Simulation summary

lanthanum iridium phosphide LaIrP (#109), Se_P, 1 out of 10 by PBEsol => density of states within about 0.4 eV of the Fermi level 0.585 states/eV per atom
Ag3Br2I (#139) by PBE+D3 (remark: doubtful) => mean electron effective mass 0.34 electron masses
hcp Ir (P63/mmc), (10-10) surface, 9.4 Å film by MEAM (force field) => surface energy 2.9 J/m²
(11-20) Cd2PCl surface (#160), 10.8 Å slab by r²SCAN => theoretical smallest direct gap 1.177 eV
rock-salt BaS (Fm-3m), (110) surface, 9.1 Å film by PBEsol+D3(BJ) => electron affinity 1.9 eV [experiment: BaS (cubic, Fm-3m): electron affinity 0.84 eV (800 K)]
PtCd2Zn (P4/mmm) by PBEsol => volume 17 Å³ per atom
orthorhombic PtSi by PET-OMat-S (machine-learned potential) => volume 15 Å³ per atom [experiment: volume 14.79 Å³/atom (diffraction)]
ordered In0.5Ga0.5Se (#186), atomically thin sheet, 1L by PET-OMAD-S (machine-learned potential) (remark: doubtful: it includes the strain energy of another functional's geometry) => formation energy -0.5 eV per atom
ordered Hf0.5Ti0.5C (#12) by SevenNet-0 (machine-learned potential) => bulk modulus 252 GPa
ordered In1.5Ga0.5O3 (#146), neutral Vac_In (site 1 of 3), pure-element reservoirs, 40-atom supercell by AM05 (remark: doubtful: it includes the strain energy of another functional's geometry) => formation energy 8.5 eV
W2S3Se (Cm), sheet, 3 layers by HSE06@PBE => theoretical smallest direct gap 1.434 eV
(001) diamond-cubic Ge surface (#227), film thickness: 8.6 Å, termination: H by HSEsol => theoretical band gap 1.8 eV
Pd-Ag compound PdAg2 (#71), (001) surface plane, 13.0 Å slab by PBEsol (remark: doubtful: it includes the strain energy of another functional's geometry) => surface energy 1.3 J/m²
ordered Hg0.5Zn0.5Se (#186) by PBE => lowest optical phonon at the zone centre (negative if imaginary) 22.05 cm⁻¹
Co (#227) by PBE => lattice constant a 6.502 Å, density 8.543 g/cm³, mean distance to the nearest neighbour 2.431 Å, shortest distance between two atoms 2.299 Å [experiment: Co (P63/mmc): density 8.83 g/cm³ (288 to 293 K)]
(11-20) ordered Mg0.25Zn0.75O surface (#160), 4.8 Å slab by SevenNet-l3i5 (machine-learned potential) => surface energy 1.0 J/m²